Simulation summary

crystal; symmetry; case; functional; result; experiment
PtSb2; Pa-3; on the lattice of AuSb2; DFT-PBE; "nearest-neighbor distance averaged over all atoms 2.812 Å; ⟨d⟩ from the Pt site to its 6 NNs 2.812 Å"; -
Sr3CoIrO6; No. 167; (0001) biaxial strain, ε∥ = +4.5%, ε⊥ = 0; DFT-PBEsol; "DOS within ~0.4 eV of EF 0.481 states/eV per atom; near-EF spin polarization -58.99 %; maximum atom-resolved spin moment 2.599 μB; energy relative to the unstrained structure 41.82 meV per atom; mean biaxial stress (tension positive) 10.43 GPa"; unstrained Sr3CoIrO6 (R-3c): ordered moment = 3.6 μB (for Co, 4 K, neutron powder diffraction)
YInN2; P4/mmm; +2% uniaxial strain along [110], other dimensions held; PW91; calculated band gap 0.00 eV; -
FeC2N2S2; P-1; -; DFT-HSE06; maximum atom-resolved spin moment 1.732 μB; FeC2N2S2 (C2/m): ordered moment = 4.95 μB (for Fe, 10 K, neutron powder diffraction)